Simulation summary

crystal  space group  system  theory  remark  result  measured
CIN  Pmmn  -  HSE06+D3  -  calculated min. direct gap 5.447 eV  -
Fe3In4  C2/m  -  DFT-PBEsol  -  a-axis length 12.16 Å; lattice parameter b 4.234 Å; lattice constant c 5.343 Å; crystallographic density Dx 8.170 g/cm³; average distance from each atom to its closest neighbor 2.584 Å; ∠(a, c) of the conventional cell 112.1 degrees  -
CaSe  P6_3/mmc  -  DFT-PBEsol  -  calculated electronic band gap 1.5 eV  CaSe (phase not stated): band gap 3.85 eV (2 K, indirect, X-Γ)
TaTi7N4  P3m1  -  DFT-r2SCAN  -  volume per atom 12 A^3/atom  -
ZrTaRu2  P4/mmm  +2.4% uniaxial strain along [100], other dimensions held  DFT-HSE06  -  DOS near EF (about ±0.2 eV) 0.641 states/eV per atom; average Fermi velocity 4.163 10⁵ m/s; energy difference ΔE with respect to the unstrained lattice 13.14 meV atom⁻¹; uniaxial stress (tension positive) 9.923 GPa  -
CsCoBr3  Pm-3m  -  PET-OMat-S (machine-learned potential)  not the ground state  volume per atom 30 A^3/atom  -
Cd3PbS3Se  Amm2  -  DFT-PBEsol  -  calculated min. direct gap 1.384 eV  -
NS2  P4_2nm  -  HSE06+D3(BJ)  -  calculated min. direct gap 2.318 eV  -
Ir8CuAg  P4/m  -  DFT-r2SCAN  -  volume per atom 14 A^3/atom  -
VCu6In  P4/mmm  -  MACE-MPA-0 (machine-learned potential)  not the ground state; without LO-TO splitting  highest phonon wavenumber at q = 0 (without LO–TO splitting) 211 cm⁻¹  -
AuCu3-type UPb3  Pm-3m  -  DFT-PBEsol  not the ground state  B0 64 GPa  -
MnGaGe  P4/nmm  -  DFT-PBEsol  -  magnetization M 0.6 μ_B/atom  saturation moment per atom 0.5533 μB (4.2 K, saturation magnetization)
Sb4SiSe8  F-43m  -  SevenNet-0 (machine-learned potential)  -  volume per atom 30 A^3/atom  -
Si2HCl5  P21/c  -  DFT (LDA)  -  electron effective mass 2.34 m₀  -
BaRhPb3  I4mm  -  PBEsol+DMFT  -  calculated electronic band gap 0.0 eV  -
hexagonal Pu2O3  -  -  DFT-PBEsol  -  magnetization M 2.0 μ_B/atom  -